Calculations on neutral C in an interstitial position (C(i)) in rock-salt zirconium nitride in Fm-3m (54-atom host supercell, Zr-rich regime) with PBE (remark: doubtful) yield an E_form of 4.2 eV.
Calculations on ditantalum boride in I4/mcm with LDA yield a N(E) within ~0.4 eV of EF of 0.457 states/eV per atom.
Calculations on an Al dopant on a Zn site (AlZn) (next to 5 Pt and 1 Zn) in Pt3Zn3Ge2 in Pm (sublattice concentration 1/12) with PBE (remark: doubtful: it includes the strain energy of another functional's geometry) yield an energy of substitution of -0.9 eV.
With MACE-MPA-0 (machine-learned potential), we obtain for SnSi5 in Pm a ΔHf of 0.1 eV/atom.
Calculations on ScAu2 in I4/mmm with PBEsol yield a N(E) within ~0.2 eV of EF of 0.351 states/eV per atom and a Fermi velocity averaged over the Fermi surface of 5.756 10⁵ m/s.
Calculations on YScN2 in P4/nmm with r²SCAN yield a ΔHf of -2.1 eV/atom.
Calculations on a neutral Sb-on-In antisite defect (SbIn) (next to 1 As and 3 Sb) in ordered InAs0.5Sb0.5 in P3m1 (supercell size: 36 atoms) with r²SCAN (remark: doubtful) yield a cell spin magnetic moment of 0.487 Bohr magnetons and a maximum spin magnetic moment on a single atom of 0.073 Bohr magnetons.
With PBEsol, we obtain for ordered Si1.5Ge0.5C in P2_1 a calculated bandgap of 0.0 eV.
Calculations on bcc niobium with r²SCAN yield a V/N of 18 Å³/atom. Experiment gives it a volume of 18.07 Å³/atom (diffraction).
Calculations on the (100) surface of CaNi2As2 in I4/mmm (8.2 Å film) with PW91 (remark: doubtful: it includes the strain energy of another functional's geometry) yield a surface formation energy of 0.9 J m⁻².
With PBEsol, we obtain for an Al dopant on a Zn site (AlZn) in ordered Mg0.5Zn0.5Sn0.5Ge0.5O3 in R3 (sublattice concentration 1/4) an energy of substitution of -1.9 eV.
Calculations on the (110) surface of TiVMnFe in P4mm (8.1 Å film) with PBE (remark: doubtful) yield a N(E) within ~0.2 eV of EF of 1.009 states/eV per atom.